- BaCaHfSnO6 (space group I-4): r²SCAN+D3(BJ)-ATM E$_f$ -3.07 eV per atom
- NaCl-type InAs: WC (remark: doubtful: it includes the strain energy of another functional's geometry) E$_f$ -0.07 eV per atom; vs measured: InAs (F-43m): formation enthalpy = -58.6 kJ/mol (298 K)
- Ag2Se (space group P212121): DFT-PBEsol (remark: doubtful: it includes the strain energy of another functional's geometry) E$_f$ -0.05 eV per atom; vs measured: formation enthalpy = -43 kJ/mol (298 K, thermochemical tables)
- Pb6S3SeTe2 (space group P2/m): PET-OMat-S (machine-learned potential) E$_f$ -0.47 eV per atom